Calculated properties

RbBaI₃ [Pnma] | DFT-PBE | volume per atom 49.7 Å3/atom
NaLiHgTe2 [P-4m2] | PET-OMAD-S (machine-learned potential) | lowest zone-center optical phonon frequency (negative if imaginary) 34.64 cm⁻¹
In2AlP3 [P3m1] | DFT-PBEsol | formation energy -0.31 eV/atom
Mo₃SnS₈ [Imm2], +0.75% biaxial strain in the (010) plane | PBE+D3(BJ) | volume per atom 18.8 Å3/atom
Zn₄SnSiO₈ [C2/m] | SevenNet-0 (machine-learned potential) | bulk modulus 156 GPa
Zn₂PbSb [Pm] | MACE-MPA-0 (machine-learned potential) (remark: doubtful) | lowest zone-center optical phonon frequency (negative if imaginary) 14.03 cm⁻¹
TiPtNi₂Si₈ [Cmmm] | DFT-PBEsol | electronic density of states near the Fermi level (within about 0.4 eV) 0.417 states/eV per atom
MoSSe [P3m1] | DFT (LDA) | computed band gap 0.00 eV [lab value: MoSSe (Janus 1H monolayer, P3m1): optical gap = 1.75 eV (monolayer, 77 K, photoluminescence)]